GFN1-xTB (tight binding) predicts that ordered NbWS0.5Se3.5 (space group #156) (8 GPa) has a theoretical energy gap of 0.00 eV. DFT-LDA predicts that FeCoNiAl (space group #99) (sheared by +3% between the [100] and [001] axes) has a theoretical energy gap of 0.00 eV. HSE06@PBE gives Y3TlZnP4 (space group #215) (-1.6% equibiaxial strain in (001)) a theoretical energy gap of 1.39 eV. DFT (PBEsol) gives ordered PtNiSi0.5Ge1.5 (space group #6) (+1% equibiaxial strain in (001)) a theoretical energy gap of 0.00 eV. HSE06@PBE gives ordered AlTe0.5Se0.25S0.25 (space group #6) (-0.5% equibiaxial strain in (100)) a theoretical energy gap of 2.12 eV. PW91 gives ordered Sc2OsIn0.5Al0.5 (space group #47) a theoretical energy gap of 0.00 eV. DFT (PBE) gives IrCo (space group #166) (-2.4% biaxial strain in (0001), no Poisson relaxation) a theoretical energy gap of 0.00 eV. HSE06@PBE predicts that ordered Ga0.75Al0.25P (space group #25) (-3% uniaxial deformation along [001]) has a theoretical energy gap of 1.95 eV. LDA (VWN) predicts that cesium silver indium chloride (Cs2AgInCl6) (space group #225) (using the Cs2AgInBr6 cell parameters) has a theoretical energy gap of 1.10 eV. optB86b-vdW predicts that CdSnS2 (space group #99) has a theoretical energy gap of 0.00 eV. DFT (PBEsol) predicts that wurtzite gallium phosphide (sheared by +1.8% between the [0001] and [11-20] axes) has a theoretical energy gap of 1.28 eV. In the lab, GaP (P63mc) shows a band gap of 2.19 eV (nanostructure, film, 10 K, photoluminescence excitation). r²SCAN+rVV10 predicts that tricalcium tungstate (Ca3WO6) (space group #148) (-2% equibiaxial strain in (0001)) has a theoretical energy gap of 3.72 eV. As measured, unstrained Ca3WO6 (P21/c) has a band gap of 3.6 eV (powder, diffuse reflectance).